We ran r²SCAN on CrBO3 in R-3c and found that its net magnetization is 0.00 μB per atom.

We ran r²SCAN on RuNiThB2 in C2/c, monoclinic and found that its net magnetization is 0.00 μB per atom.

When Sr3Pr4O9 in R3 is calculated with r²SCAN (remark: 4f moments left out), the net magnetization is 0.00 μB per atom.

We ran r²SCAN on CoYTe in F-43m, cubic and found that its net magnetization is 0.00 μB per atom.

We ran GGA-PBE on GdCa2 in P-3m1, trigonal and found that its net magnetization is 0.00 μB per atom.

When Ag2CaSrP2 in P-3m1, trigonal is calculated with HSE, the net magnetization is 0.00 μB per atom.

We ran r2SCAN+rVV10 on AgSbTe in Pnma, orthorhombic and found that its net magnetization is 0.00 μB per atom.

When Co3Mn3SiAs2 in P-62m, hexagonal is calculated with GGA-PBE, the net magnetization is 1.17 μB per atom.

When Al2GeO6H2 in C2/c, monoclinic is calculated with r²SCAN, the net magnetization is 0.00 μB per atom.

We ran vdW-DF3-opt2 on AlIrCa2P2 in Ibam, orthorhombic and found that its net magnetization is 0.00 μB per atom.

We ran r2SCAN+rVV10 on HfScSe4 in P2/m, monoclinic and found that its net magnetization is 0.00 μB per atom.

We ran r2SCAN+rVV10 on Y7Te8Br5 in Cm, monoclinic and found that its net magnetization is 0.00 μB per atom.

We ran r2SCAN+D4 on CdBiO2Cl in P21/m, monoclinic and found that its net magnetization is 0.00 μB per atom.

When IrY4 in Pbcm, orthorhombic is calculated with r²SCAN, the net magnetization is 0.19 μB per atom.

When PdHgS2 in P21/c, monoclinic is calculated with r²SCAN, the net magnetization is 0.00 μB per atom.

We ran GGA-PBE on Pb3IF5 in P4/n, tetragonal and found that its net magnetization is 0.00 μB per atom.

We ran r²SCAN on SnNaCsO3 in Cmcm, orthorhombic and found that its net magnetization is 0.00 μB per atom.

When AlNaTe2 in Pna21, orthorhombic is calculated with r2SCAN+rVV10, the net magnetization is 0.00 μB per atom.

We ran HSEsol on Ba2H3I in P-3m1, trigonal and found that its net magnetization is 0.00 μB per atom.

When Cr5O8 in F-43m, cubic is calculated with r²SCAN, the net magnetization is 0.62 μB per atom.

We ran r2SCAN+U on Sr4Fe3ZrO12 in R-3 and found that its net magnetization is 0.60 μB per atom.

When spinel MnCo2S4 is calculated with r²SCAN, the net magnetization is 0.00 μB per atom.

When YNiSi2 in Cmcm is calculated with GGA-PBEsol, the net magnetization is 0.00 μB per atom.

We ran r2SCAN+rVV10 on SnGa2Mn4Ti in I4/mmm, tetragonal and found that its net magnetization is 1.51 μB per atom.

We ran r2SCAN+rVV10 on MnSe in P-3m1, trigonal and found that its net magnetization is 0.00 μB per atom.

We ran r2SCAN+U on DyMnO3 in Pnma (remark: 4f moments left out) and found that its net magnetization is 0.80 μB per atom.

We ran r2SCANh on AlCaSiH in P3m1, trigonal and found that its net magnetization is 0.00 μB per atom.

When Tc2WO6 in P42/mnm, tetragonal is calculated with r²SCAN, the net magnetization is 0.00 μB per atom.

We ran r2SCAN+rVV10 on Cu2CdHfTe4 in P-42m and found that its net magnetization is 0.00 μB per atom.

When monoclinic MnBiO3 in C2/c, monoclinic is calculated with HSE, the net magnetization is 0.80 μB per atom. In experiments on it, the saturation moment per atom is 0.72 μB (monoclinic distorted perovskite, ceramic, 5 K, magnetometry).

We ran r2SCAN+rVV10 on AgK3Br4 in Pm-3m, cubic and found that its net magnetization is 0.00 μB per atom.

When FeCsO2 in Pnma, orthorhombic is calculated with GGA-PBE, the net magnetization is 0.00 μB per atom.